{"formula": "cubic V6ZnAu", "sg": "Pm-3, cubic", "xc": "r²SCAN+rVV10", "V/N [Å³/atom]": 13.7}
{"formula": "monoclinic Hg5S2SeTe2", "sg": "C2/m, monoclinic", "xc": "r2SCAN", "V/N [Å³/atom]": 24.7}
{"formula": "hexagonal HfC2", "sg": "P6/mmm, hexagonal", "xc": "HISS", "V/N [Å³/atom]": 9.4}
{"formula": "L10 VIr", "sg": "P4/mmm", "case": "-0.5% biaxial strain in the (100) plane", "xc": "MACE-MPA-0 (machine-learned potential)", "V/N [Å³/atom]": 13.7, "measured": "unstrained VIr (P4/mmm): volume = 14.00 Å³/atom (diffraction)"}
{"formula": "tetragonal Cs2TeBr4I2", "sg": "I4/mmm, tetragonal", "xc": "PBEsol", "V/N [Å³/atom]": 38.5}
{"formula": "tetragonal In2AsN", "sg": "P4/mmm, tetragonal", "xc": "HSE06", "V/N [Å³/atom]": 18.0}
{"formula": "η-AuSn4", "sg": "Ccce", "xc": "WC", "V/N [Å³/atom]": 25.5, "measured": "AuSn4 (Aea2): volume = 24.84 Å³/atom (diffraction)"}
{"formula": "trigonal Cu3AuSn2", "sg": "P-3m1, trigonal", "xc": "PET-OMat-S (machine-learned potential)", "V/N [Å³/atom]": 17.0}
{"formula": "tetragonal MgSc2Hf", "sg": "P4/mmm, tetragonal", "xc": "MS1", "V/N [Å³/atom]": 23.5}
{"formula": "monoclinic SnSi4GeC4", "sg": "Cm, monoclinic", "xc": "HSE06", "V/N [Å³/atom]": 13.0}
{"formula": "rhombohedral CaLa2SnO6", "sg": "R3, rhombohedral", "xc": "PBEsol", "V/N [Å³/atom]": 14.4}
{"formula": "trigonal ordered Zn0.25Cd0.75At2", "sg": "P-3m1, trigonal", "xc": "PET-MAD-S 1.6+D3(BJ) (machine-learned potential)", "V/N [Å³/atom]": 36.5}
{"formula": "hexagonal SrPt3Tl2", "sg": "P6/mmm, hexagonal", "xc": "optB88-vdW", "V/N [Å³/atom]": 22.3}
{"formula": "Ir2PtCu2Al3", "sg": "Cmm2", "xc": "vdW-DF3-opt2", "V/N [Å³/atom]": 13.7}
{"formula": "rhombohedral Ge3BiGaTe6", "sg": "R3m, rhombohedral", "xc": "rVV10", "V/N [Å³/atom]": 30.6}
{"formula": "hexagonal ordered Mg0.75Zn0.25O", "sg": "P-6m2, hexagonal", "case": "3 GPa", "xc": "PET-MAD-S 1.6 (machine-learned potential)", "V/N [Å³/atom]": 10.8}
{"formula": "orthorhombic ordered Mg0.5Zn0.5Se", "sg": "Pmc21, orthorhombic", "xc": "r²SCAN+D3(BJ)-ATM", "V/N [Å³/atom]": 24.2}
{"formula": "In4NP2Sb", "sg": "P-4m2", "xc": "PBEsol", "V/N [Å³/atom]": 24.4}
{"formula": "rhombohedral Li4ZnN2", "sg": "R-3m, rhombohedral", "xc": "PET-OMat-S (machine-learned potential)", "V/N [Å³/atom]": 10.5}
{"formula": "rhombohedral In2ZrN2", "sg": "R-3m, rhombohedral", "xc": "vdW-DF3-opt2", "V/N [Å³/atom]": 17.7}
{"formula": "In2AlP2N", "sg": "P3m1", "xc": "PET-MAD-S 1.6 (machine-learned potential)", "V/N [Å³/atom]": 20.3}
{"formula": "trigonal CsNaSn2Sb2", "sg": "P-3m1, trigonal", "xc": "HSE06", "V/N [Å³/atom]": 36.2}
{"formula": "CaZnCdGaAl", "sg": "C2", "xc": "BEEF-vdW", "V/N [Å³/atom]": 21.6}
{"formula": "rhombohedral Ga4BAs5", "sg": "R3m, rhombohedral", "case": "-1% uniaxial deformation along [11-20]", "xc": "MACE-MPA-0 (machine-learned potential)", "V/N [Å³/atom]": 21.7}